Simulation summary

When C4 Hf3 Zr1 (Pm$\bar{3}$m, No. 221) is calculated with MACE-MPA-0 (machine-learned potential), the mean atomic volume is 12.7 Å³ per atom. We ran MACE-MPA-0 (machine-learned potential) on Ge1 Ni3 Pd1 Si1 (Pmma, No. 51) and found that its heat of formation is -0.39 eV atom⁻¹. We ran DFT-PBE on Bi1 I1 Mn2 (P3m1, No. 156) (remark: doubtful) and found that its average electron effective mass is 0.44 mₑ. When Ge6 Si1 Sn3 (R3m, No. 160) is calculated with DFT-PBEsol, the cell parameter a is 4.189 Å, the c is 51.27 Å, the ρ is 5.243 g/cm^3 and the mean NN distance is 2.515 Å. When Mg1 O8 W2 Zn1 (P2, No. 3) is calculated with DFT-PBEsol (remark: without LO-TO splitting), the highest phonon wavenumber at q = 0 (without LO–TO splitting) is 891 cm^-1. When Hf2ZrSiO8 (Amm2) is calculated with DFT-PBEsol, the average electron effective mass is 1.14 mₑ. When Al3P2As (P3m1) (+1.6% biaxial strain in the (0001) plane) is calculated with DFT (LDA), the harmonic mean of the directional hole effective masses is 0.300 mₑ, the strain energy E$_{s}$ is 5.967 meV atom⁻¹ and the average in-plane stress (tensile positive) is 2.814 GPa. When Cl1 Fe1 O1 (P2/c, No. 13) (ε_[100] = -1.5%, uniaxial) is calculated with DFT-PBE, the net spin moment is 0.00 μB per atom. We ran DFT-PBE on Fe2 Hf1 O4 (Fd$\bar{3}$m, No. 227) and found that its electronic DOS in a window of about ±0.4 eV centered on the Fermi energy is 0.562 states/eV per atom, its spin polarization P close to the Fermi level is -99.89 % and its maximum spin magnetic moment on a single atom is 3.518 μ_B. When Hf1 Mg1 O12 Sc6 (C2, No. 5) (-1% biaxial strain parallel to (001)) is calculated with DFT-PBE, the average electron effective mass is 0.78 mₑ. We ran PBEsol+D3(BJ) on Cs1 I6 Rb1 Sn1 (F$\bar{4}$3m, No. 216) and found that its heat of formation is -1.33 eV atom⁻¹. We ran rSCAN on rutile TiO2 (P42/mnm) and found that its mean atomic volume is 10.4 Å³ per atom. As measured, it has a volume of 10.39 Å³/atom (300 K, diffraction). We ran rev-vdW-DF2 on Cd1 Cl2 (R$\bar{3}$m, No. 166) (shear strain of +4.5% between the [1$\bar{1}$00] and [0001] directions) and found that its strain energy E$_{s}$ is 0.965 meV atom⁻¹ and its stress in shear is 0.251 GPa. We ran DFT-PBE on Ir1 Nb1 Pt1 Ta5 (Pmm2, No. 25) (+1% biaxial strain parallel to (100)) and found that its electronic DOS in a window of about ±0.2 eV centered on the Fermi energy is 0.742 states/eV per atom, its strain energy E$_{s}$ is 5.186 meV atom⁻¹ and its average in-plane stress (tensile positive) is 4.834 GPa. We ran PET-OMat-S (machine-learned potential) on Ba2TiTaO6 (P4/mmm) (+2% biaxial strain in the (100) plane) and found that its mean atomic volume is 14.1 Å³ per atom. We ran CHGNet 0.3.0 (machine-learned potential) on fluorite-type CoSi2 (Fm-3m) (+2.4% biaxial strain in the (001) plane, other dimensions held) and found that its wavenumber of the lowest-lying optical phonon at the Brillouin zone centre (negative if imaginary) is -142.1 cm^-1. We ran DFT-PBE on TiAlCo4 (F-43m) and found that its ρ is 7.113 g/cm^3, its mean NN distance is 2.469 Å, its cell parameter a is 6.619 Å and its mean Al-site bond distance (CN = 16) is 2.774 Å. We ran DFT-PBEsol on Mo2 Ni1 (Fm$\bar{3}$m, No. 225) and found that its ρ is 9.050 g/cm^3, its mean NN distance is 2.463 Å, its cell parameter a is 5.687 Å and its mean Mo-site bond distance (CN = 4) is 2.463 Å. We ran DFT-PBEsol on NbWMo2 (Pm) and found that its mean atomic volume is 15.9 Å³ per atom. We ran DFT-PBE on Ba1 Ca1 F4 (R$\bar{3}$m, No. 166) and found that its cell parameter a is 4.211 Å, its c is 40.67 Å, its ρ is 4.043 g/cm^3, its mean NN distance is 2.451 Å, its shortest bond length from F to its first coordination sphere is 2.282 Å and its longest F–X distance (X = first-shell neighbor) is 3.187 Å. When Ba4 In1 Nb1 O8 (C2/m, No. 12) (external pressure of 6 GPa) is calculated with DFT-r2SCAN, the mean atomic volume is 15.8 Å³ per atom. When WMoS4 (Pm) (+1% biaxial strain in the (001) plane) is calculated with PBE+D3(BJ), the wavenumber of the lowest-lying optical phonon at the Brillouin zone centre (negative if imaginary) is 145.7 cm^-1, the mean high-frequency relative permittivity is 12.59 and the isotropically averaged refractive index n(λ → ∞) is 3.548. We ran DFT-PBE on zinc-blende GaAs (F-43m) and found that its theoretical band gap is 0.49 eV. In the lab, GaAs (F-43m) shows a band gap of 1.42 eV (zincblende, 297 K, earlier measurement quoted from literature). When Li2 Nb1 O6 Ta1 (Fm$\bar{3}$m, No. 225) is calculated with LAK (remark: doubtful), the harmonic mean of the directional hole effective masses is 1.674 mₑ. When Ge1 S1 Se1 (P3m1, No. 156) (-1.6% biaxial strain parallel to (0001)) is calculated with RPBE+D3, the theoretical band gap is 0.00 eV. We ran DFT-PBEsol on CrTiCN (R3m) (+1% biaxial strain in the (0001) plane) (remark: not the ground state) and found that its ε$_{⊥}$ (normal to the (0001) plane) is -0.687 %. When Co7 Cu3 (Amm2, No. 38) (ε_[010] = +1%, uniaxial) is calculated with DFT-PBEsol, the electronic DOS in a window of about ±0.2 eV centered on the Fermi energy is 0.802 states/eV per atom, the spin polarization P close to the Fermi level is -55.77 %, the maximum spin magnetic moment on a single atom is 1.644 μ_B, the strain energy E$_{s}$ is 0.970 meV atom⁻¹ and the uniaxial stress (tension positive) is 2.711 GPa. When Ge3 Si5 (Pmm2, No. 25) is calculated with AM05, the mean atomic volume is 21.1 Å³ per atom. When Ho2NiIn3 (P63/mmc) is calculated with DFT-PBE, the mean atomic volume is 22.4 Å³ per atom. We ran SevenNet-l3i5 (machine-learned potential) on Nb1 W1 (Pm$\bar{3}$m, No. 221) and found that its B$_{0}$ is 250 GPa. We ran DFT-PBE on Co3 O6 Ti1 (R3, No. 146) and found that its ρ is 5.642 g/cm^3, its mean NN distance is 1.905 Å, its cell parameter a is 4.913 Å, its c is 13.55 Å and its mean Co-site bond distance (CN = 6) is 1.976 Å. When O6 Re1 W1 (P4/mmm, No. 123) (initialized in orthorhombic Pmm2) is calculated with DFT-PBE (remark: doubtful: it includes the strain energy of another functional's geometry), the heat of formation is -1.89 eV atom⁻¹.